DFT results

At the r2SCAN level, Mo2W4ZrHfC6 [Pm] shows a heat of formation of -0.32 eV per atom. According to PBEsol, Zn3Hg4Se2Te5 [R3m] has a cell volume per atom of 30.1 Å³/atom. At the MACE-MPA-0 (machine-learned potential) level, Sc2NiCu2 [I4/mmm] shows a frequency of the lowest Γ-point optical mode (negative values denote imaginary frequencies) of 109.9 cm-1. At the PBEsol level, GaRu [Immm] shows an electronic DOS in a window of about ±0.2 eV centered on the Fermi energy of 0.742 states/eV per atom, a Fermi velocity averaged over the Fermi surface of 4.286 10⁵ m/s, an isotropic shear modulus μ (Hill approximation) of 73.73 GPa, an E_VRH of 197.7 GPa, a Poisson's ratio (Hill) of 0.341 and a speed of sound (longitudinal, polycrystalline) of 5.498 km/s. According to HISS, Ga2Co4TaSc [P-6m2] has a computed VBM–CBM gap of 0.00 eV. At the rMS-RPBEl level, tungsten(IV) oxide [I41/amd] shows a cell volume per atom of 10.9 Å³/atom. Measurements on WO2 (P21/c) find a volume of 11.09 Å³/atom (diffraction). According to rev-vdW-DF2, SnTe [Pnma] (+0.5% uniaxial strain along [010]) has a cell volume per atom of 32.2 Å³/atom. Experimentally, unstrained SnTe (Fm-3m) has a volume of 31.45 Å³/atom (diffraction). According to SCAN, plumbic oxide [C2/m] (remark: doubtful: it includes the strain energy of another functional's geometry) has a heat of formation of -0.95 eV per atom. Experiment gives PbO2 (tetragonal, P42/mnm) a formation enthalpy of -277.4 kJ/mol (298 K). At the optB88-vdW level, COTe [R3m] (at 1 GPa) shows an average electron effective mass of 0.89 m_e. At the r2SCAN+D3(BJ) level, InPO [C2/m] (remark: doubtful) shows a hole effective mass mh* harmonically averaged over directions of 0.592 m_e. At the PET-OMat-S+D3(BJ) (machine-learned potential) level, BiInBa2O6 [P4/mmm] (P4/mmm order with 67% unlike pairs) shows an energy relative to the Fm-3m ordering of 15.78 meV per atom. At the r2SCAN level, niobium monoarsenide [Cmcm] shows a cell volume per atom of 17.2 Å³/atom. Experiment gives NbAs (I41md) a volume of 17.39 Å³/atom (diffraction). According to r2SCAN, Ni8SbP2 [C2/m] has a cell volume per atom of 11.8 Å³/atom. According to r2SCAN+rVV10, HgPbSe2 [Amm2] (at 4 GPa) has an electronic DOS in a window of about ±0.2 eV centered on the Fermi energy of 0.239 states/eV per atom and a Fermi velocity averaged over the Fermi surface of 5.140 10⁵ m/s. At the PBEsol level, GaAl3PAs3 [Cm] shows a hole effective mass mh* harmonically averaged over directions of 0.225 m_e. According to MS-B86bl, C4H4N6S5 [P21/c] has a computed VBM–CBM gap of 1.32 eV. At the r2SCAN level, chalcopyrite zinc silicon diphosphide [I-42d] (-2.4% biaxial strain in the (110) plane) shows a computed Eg^dir of 1.204 eV. When unstrained ZnSiP2 (chalcopyrite, I-42d) is measured, the smallest direct gap is 2.98 eV (A transition, pseudodirect material). According to r2SCAN, PbRb2Br2I2 [I4/mmm] has a cell volume per atom of 46.0 Å³/atom. According to r2SCAN, AgPAsN [C2] (C2 order with 36% unlike pairs) has a crystal density of 5.208 g cm⁻³, an average nearest-neighbour interatomic distance of 2.032 Å, a lattice constant a of 6.777 Å, a length of lattice vector b of 7.748 Å, a unit-cell edge length c of 11.07 Å and a ∠(a, c) of the conventional cell of 92.08 degrees. At the r2SCAN+rVV10 level, Sn2Te3 [R-3m] (+2.4% biaxial strain in the (0001) plane) shows a lattice constant a of 4.333 Å, a unit-cell edge length c of 29.78 Å, a crystal density of 6.379 g cm⁻³, an average nearest-neighbour interatomic distance of 3.016 Å, a shortest center-to-vertex distance in the Sn coordination polyhedron of 2.983 Å and a distance from Sn to its farthest first-shell neighbor of 3.151 Å. According to HSE06, Zr3Ge [Pm-3n] (on the lattice of Nb3Ge) has a computed VBM–CBM gap of 0.00 eV. Measurements on unstrained Zr3Ge (tP32 (Ti3P), P42/n) find a band gap of 0 eV (a metal, no gap). At the HSE06+D3(BJ) level, C4H6O2 [Fdd2] shows a computed VBM–CBM gap of 6.22 eV. According to PBEsol, ordered Ga0.625Al0.375P [R3m] has a heat of formation of -0.47 eV per atom. At the MS-PBEl level, AlPtPdHf [F-43m] shows a heat of formation of -1.03 eV per atom.